A15 trivanadium silicide (space group Pm-3n, No. 223), +1% uniaxial strain along [110], other dimensions held | SCAN+rVV10 | density of states within about 0.2 eV of the Fermi level 1.442 states/eV per atom
Ga4HfSc2 (space group Immm, No. 71) | DFT (PBEsol) | density of states within about 0.2 eV of the Fermi level 0.816 states/eV per atom
PoZr (space group P63/mmc, No. 194) | N12 (remark: doubtful: the average over energy may be far from the value at the Fermi level itself, and can even change the other way) | density of states within about 0.2 eV of the Fermi level 0.519 states/eV per atom
CuGa2PtSr (space group P4/nmm, No. 129), +1.5% biaxial strain in the (001) plane | HSE06 hybrid DFT (remark: doubtful) | density of states within about 0.2 eV of the Fermi level 0.378 states/eV per atom
Pt2S3Se3Ta (space group Cm, No. 8), +2.4% biaxial strain in the (100) plane | r2SCAN+D3(BJ) | density of states within about 0.2 eV of the Fermi level 0.499 states/eV per atom | energy relative to the unstrained cell 5.759 meV/atom | mean in-plane stress, positive in tension 1.785 GPa
AlIn3N3As (space group Pm) | HSE06 hybrid DFT | density of states within about 0.2 eV of the Fermi level 0.056 states/eV per atom
Mg4Pt2SrY (space group Amm2, No. 38), +2% uniaxial strain along [100], other dimensions held | HSE06 hybrid DFT | density of states within about 0.2 eV of the Fermi level 0.445 states/eV per atom
Heusler NbCo2Al (space group Fm-3m) | vdW-DF-cx | density of states within about 0.2 eV of the Fermi level 0.401 states/eV per atom | mean Fermi velocity 2.880 10⁵ m/s | spin polarisation near the Fermi level 35.06 % | largest spin moment on one atom 0.995 μB [expt.: ordered moment = 0.67 μB (for Co)]
CrNb6 (space group C2/m, No. 12) | DFT-LDA | density of states within about 0.2 eV of the Fermi level 1.261 states/eV per atom
I3N3W2 (space group Pm, No. 6) | r2SCAN+rVV10 (remark: doubtful) | density of states within about 0.2 eV of the Fermi level 0.277 states/eV per atom
FeNb8 (space group Fmmm, No. 69), at 4 GPa | r2SCAN+rVV10 | density of states within about 0.2 eV of the Fermi level 0.937 states/eV per atom
Ge2MoTi3 (space group P-3m1, No. 164) | r2SCAN meta-GGA | density of states within about 0.2 eV of the Fermi level 0.671 states/eV per atom
Co3Ni2Pt2Ru3 (space group P4mm, No. 99) | DFT (PBEsol) | density of states within about 0.2 eV of the Fermi level 1.387 states/eV per atom | spin polarisation near the Fermi level -11.37 % | largest spin moment on one atom 1.041 μB
FeGaSnZr6 (space group P-6, No. 174), -3% biaxial strain in the (0001) plane | PBEsol+SOC | density of states within about 0.2 eV of the Fermi level 1.290 states/eV per atom
Pt2SnU (space group P63/mmc, No. 194), +2.4% biaxial strain in the (0001) plane | DFT-LDA | density of states within about 0.2 eV of the Fermi level 1.545 states/eV per atom | spin polarisation near the Fermi level 33.87 % | largest spin moment on one atom 0.881 μB | energy relative to the unstrained cell 10.86 meV/atom | mean in-plane stress, positive in tension 3.546 GPa
CoPdSi2 (space group P4mm, No. 99) | DFT (PBEsol) | density of states within about 0.2 eV of the Fermi level 0.513 states/eV per atom | mean Fermi velocity 3.409 10⁵ m/s | shear modulus (Hill average) 51.34 GPa | Young's modulus (Hill average) 141.4 GPa | elastic constant C11 209.2 GPa | elastic constant C12 202.3 GPa
CrCu4PdRh2 (space group P-4m2, No. 115) | r2SCAN meta-GGA | density of states within about 0.2 eV of the Fermi level 0.631 states/eV per atom | spin polarisation near the Fermi level 35.01 % | largest spin moment on one atom 2.785 μB
Te3V (space group Cmcm, No. 63), at 2 GPa | rev-vdW-DF2 | density of states within about 0.2 eV of the Fermi level 0.519 states/eV per atom
titanium tritelluride (space group P4/mmm, No. 123), +2% biaxial strain in the (110) plane, other dimensions held | SCAN+rVV10 | density of states within about 0.2 eV of the Fermi level 0.484 states/eV per atom | mean Fermi velocity 7.998 10⁵ m/s | spin polarisation near the Fermi level 45.61 % | largest spin moment on one atom 1.657 μB | energy relative to the unstrained cell 11.07 meV/atom | mean in-plane stress, positive in tension 2.962 GPa
CoRu7W2 (space group P3m1, No. 156) | HSE06 hybrid DFT | density of states within about 0.2 eV of the Fermi level 0.609 states/eV per atom | spin polarisation near the Fermi level -1.67 % | largest spin moment on one atom 2.042 μB
NiAs-type IrSn (space group P63/mmc), +1.5% biaxial strain in the (11-20) plane | DFT (PBEsol) | density of states within about 0.2 eV of the Fermi level 0.386 states/eV per atom | mean Fermi velocity 7.909 10⁵ m/s | energy relative to the unstrained cell 5.737 meV/atom | mean in-plane stress, positive in tension 3.154 GPa
Ti2Co2Al (space group Immm) | DFT-LDA | density of states within about 0.2 eV of the Fermi level 0.670 states/eV per atom
GeSiTi3 (space group Cmcm, No. 63) | HSE06 hybrid DFT | density of states within about 0.2 eV of the Fermi level 0.545 states/eV per atom | shear modulus (Hill average) 62.42 GPa | Young's modulus (Hill average) 162.7 GPa | Poisson's ratio (Hill average) 0.303 | longitudinal speed of sound in a polycrystal 6.663 km/s | transverse speed of sound in a polycrystal 3.543 km/s
AuPt5 (space group P4/mmm, No. 123) | HSE03 | density of states within about 0.2 eV of the Fermi level 1.172 states/eV per atom | shear modulus (Hill average) 41.99 GPa | Young's modulus (Hill average) 119.1 GPa | elastic constant C11 333.4 GPa | elastic constant C12 185.1 GPa | elastic constant C13 215.0 GPa